Formula; Space group; Case; Theory; Remark; Result; experiment
IrCo3Si4; R3; +4.5% shear strain between [0001] and [1-100]; GGA-PBE; -; computed energy gap 0.0 eV; -
wurtzite BN; -; +1% uniaxial strain along [0001]; GGA-PBEsol; without LO-TO splitting; ω_max(Γ) 1109 cm⁻¹; unstrained BN (hexagonal, AA' stacking, P63/mmc): highest zone-centre phonon 1367 cm⁻¹ (infrared spectroscopy)
InGaTe2; R3m; -; MACE-MPA-0+D3(BJ) (machine-learned potential); -; "C44 13.95 GPa; Poisson's ratio (Hill) 0.244"; -
cubic KGeI3; -; -; WC; doubtful: the gap is so narrow that the bands may be inverted; hole effective mass mh* harmonically averaged over directions 0.027 m0; -
Ta2Ag; P-3m1; -; GGA-PBE; -; B0 162 GPa; -
Ga6Al2TeSe7; P3m1; -1% biaxial strain in the (10-10) plane; DFT-LDA; -; computed energy gap 0.4 eV; -
CaInAs; P-62m; -; GGA-PBE; without LO-TO splitting; ω_max(Γ) 154 cm⁻¹; -
BaSrHgAs2; P3m1; -; GGA-PBEsol; -; "ρ 6.375 g/cm^3; mean nearest-neighbour (NN) spacing 2.987 angstrom; unit cell dimension a 4.608 angstrom; c-axis lattice parameter 8.151 angstrom; average distance from the Hg site to its 3 nearest neighbors 2.745 angstrom"; -
elpasolite Cs2NaYCl6; -; -; GGA-PBEsol; without LO-TO splitting; ω_max(Γ) 285 cm⁻¹; highest zone-centre phonon 285 cm⁻¹ (Raman spectroscopy)
MnCoNi6; P4/mmm; -2% uniaxial strain along [001]; GGA-PBEsol; -; magnetization M 1.1 μ_B/atom; -
ZnSiN2; P-6m2; -; PBE+D3(BJ); -; "unit cell dimension a 3.141 angstrom; c-axis lattice parameter 5.389 angstrom; ρ 4.381 g/cm^3; mean nearest-neighbour (NN) spacing 1.814 angstrom"; -
YScTa2O8; I-4; -; GGA-PBE; -; formation energy per atom -3.2 eV atom⁻¹; -